## rhombohedral intermetallic Mo6Co7 (space group R-3m)
r²SCAN with spin-orbit coupling, self-consistent results
self-consistent anisotropy constant K in r2SCAN: -0.92 MJ/m³
self-consistent anisotropy energy per magnetic atom in r2SCAN: -0.1368 meV

## Cs2CaBr4 (space group I4/mmm)
r²SCAN+rVV10 results
volume: 40.3 Å³/atom

## 24R-SiC (space group R3m)
diffusion Monte Carlo on cohesion (with LDA's fixed nodes, against r²SCAN) results
correction by diffusion Monte Carlo to the cohesive energy: 0.10 eV per atom

## t-Fe3B (space group I-4)
r2SCAN results
shear modulus: 95 GPa
Young's modulus: 245 GPa
experiment: Fe3B (amorphous): Young's modulus 185 GPa (at magnetic saturation)

## rhombohedral InAlO3 (indium aluminum oxide) (space group R3c)
r2SCAN results
formation energy: -2.52 eV/atom

## trigonal intermetallic Sc3CuGa2 (space group P-3m1), (12-34) face
r2SCAN results
remark: perhaps lowered by a distortion
surface energy: 1.47 J/m2

## triclinic Fe2P2O7 (space group P-1)
r²SCAN+U results
largest atomic moment: 3.43 μB
magnetisation: 0.00 T
lead of parallel spins over the best other order: -3 meV per magnetic atom

## tetragonal AgCdGaTe3 (silver cadmium gallium telluride) (space group I-42d)
r²SCAN+rVV10 results
density: 5.90 g/cm³
energy above competing phases: 10 meV/atom
cohesive energy: 2.87 eV/atom

## Ba2Ir3O8 (space group C2/m)
r2SCAN results
volume: 15.1 Å³/atom

## orthorhombic Nb3GaSi (niobium gallium silicide) (space group Cmmm)
r2SCAN results
bulk modulus: 191 GPa

## rhombohedral Ba3NaSbO6 (space group R-3c)
r2SCAN results
bulk modulus: 90 GPa

## double perovskite NbLuSr2O6
DD-r²SCANH with spin-orbit coupling results
excess of the least direct gap over the band gap by DD-r2SCANH: 0.00 eV

## trigonal intermetallic Ti3Mn2In (space group P3m1)
r2SCAN results
density: 6.12 g/cm³
energy above competing phases: 77 meV/atom
cohesive energy: 3.96 eV/atom
states at Fermi level: 0.63 per eV per atom

## rhombohedral BaCd2P2O8 (space group R-3)
HSE06 results
calculated band gap: 4.47 eV

## Ca(PF6)2 (space group P-4m2)
r²SCAN+rVV10 results
formation energy: -3.12 eV/atom

## SiAs4Te8 (space group F-43m)
r²SCAN+rVV10 results
bulk modulus: 32 GPa

## benitoite-type BaSi4O9
r2SCAN results
bulk modulus: 147 GPa

## Co(NO3)2·2H2O (space group P21/c)
r²SCAN+U+rVV10 results
shear modulus: 18 GPa
Young's modulus: 44 GPa

## orthorhombic Co2SrGeN (space group Cmcm), (111) face
r2SCAN results
surface energy: 1.30 J/m2

## orthorhombic MnAlGe (manganese aluminum germanide) (space group Fdd2)
r2SCAN results
largest atomic moment: 2.56 μB
magnetisation: 0.00 T
size of the spin polarisation at Fermi level: 0.00 %
lead of parallel spins over the best other order: -101 meV per magnetic atom
experiment: MnAlGe (P4/nmm): ordered moment 1.4 μB (powder, for Mn, neutron diffraction), saturation magnetisation 0.36 T

## orthorhombic intermetallic La2InGa2 (space group Cmmm)
r2SCAN results
magnetic moment: 0.00 μB/atom

## tetragonal intermetallic ErCoIn5 (space group P4/mmm), (113) face, no spin
r2SCAN results
work function: 4.05 eV

## cubic NbYSrBaO6 (space group F-43m), (100) face
r2SCAN results
surface energy: 1.07 J/m2

## orthorhombic Sr3SnI2 (strontium tin iodide) (space group Immm)
AFQMC on cohesion (with the RPA's size correction) results
cohesive energy by AFQMC: 3.191 eV per atom
share of the cohesive energy that comes from correlation: 34 %

## monoclinic Ti5NbC5 (titanium niobium carbide) (space group C2/m), (101) face
r2SCAN results
surface energy: 1.88 J/m2

## trigonal BaMg2P2 (barium magnesium phosphide) (space group P-3m1), (10-12) face
r²SCAN+rVV10 results
surface energy: 0.85 J/m2

## MnNbOF5·4H2O (space group P21)
r²SCAN+U+rVV10 results
calculated band gap: 2.37 eV

## orthorhombic Co2MnSi (cobalt manganese silicide) (space group Imm2)
r2SCAN results
formation energy: -0.29 eV/atom
experiment: Co2MnSi (Fm-3m): formation enthalpy -169 kJ/mol (at 298 K, by direct synthesis calorimetry)

## rhombohedral Ba2PCl (space group R-3m)
HSE06 results
calculated least direct gap: 1.95 eV
density: 3.97 g/cm³
energy above competing phases: -58 meV/atom
experiment: density 4.01 g/cm³ (anti-α-NaFeO2 type)

## YRh2Si2 (space group I4/mmm)
r2SCAN results
shear modulus: 96 GPa
Young's modulus: 242 GPa

## InAl3N4 (space group Cm)
HSE06 results
calculated band gap: 3.51 eV

## orthorhombic SrZrSe3 (strontium zirconium selenide) (space group Pnma)
HSE06 results
calculated band gap: 0.83 eV